Ni7CuN2 (P4/mmm) by PBEsol → atomic volume 10 Å³/atom
PdGeS (Pca21), -0.75% biaxial strain in the (010) plane by HSE06 → atomic volume 17 Å³/atom
BaMgAgGa (R3m), at 1.5 GPa by r2SCAN → atomic volume 27 Å³/atom
Mn4Fe4Co (I4/mmm) by MEAM (force field) → atomic volume 12 Å³/atom
AgCo4 (I4/m), +1.5% biaxial strain in the (001) plane by EAM (force field) → atomic volume 13 Å³/atom
Ta2TiWCo8 (P-4m2) by MACE-MPA-0 (machine-learned potential) → atomic volume 13 Å³/atom
KrF3 (P21/c), at 0.5 GPa by PET-MAD-S 1.6+D3(BJ) (machine-learned potential) → atomic volume 16 Å³/atom
Ta5Al (C2/m), at 6 GPa by EAM (force field) (remark: doubtful: it relaxed to a cell whose proportions differ from the given one's by over 8%) → atomic volume 18 Å³/atom
B11 TiAu, +1.5% biaxial strain in the (110) plane by AM05 → atomic volume 17 Å³/atom; vs measured: unstrained TiAu (Pm-3m): volume = 17.23 Å³/atom (diffraction)
CrRh6Sn (P4/mmm) by PBEsol → atomic volume 14 Å³/atom
MnCo5Ga6 (Immm) by PBEsol → atomic volume 12 Å³/atom
Y2Fe2In (Cmmm), +1.6% biaxial strain in the (010) plane by optPBE-vdW → atomic volume 21 Å³/atom
C6Cl2N4S2 (P21/c), at 6 GPa by HSE06+D3 → atomic volume 13 Å³/atom
stannite CZGSe (I-42m), +1% biaxial strain in the (100) plane by LDA → atomic volume 21 Å³/atom; vs measured: unstrained Cu2ZnGeSe4 (I-42m): volume = 21.73 Å³/atom (diffraction)
Fe3PtNi2 (P3m1) by r2SCAN → atomic volume 12 Å³/atom
MoPt2Cu (I4/mmm) by PBEsol → atomic volume 14 Å³/atom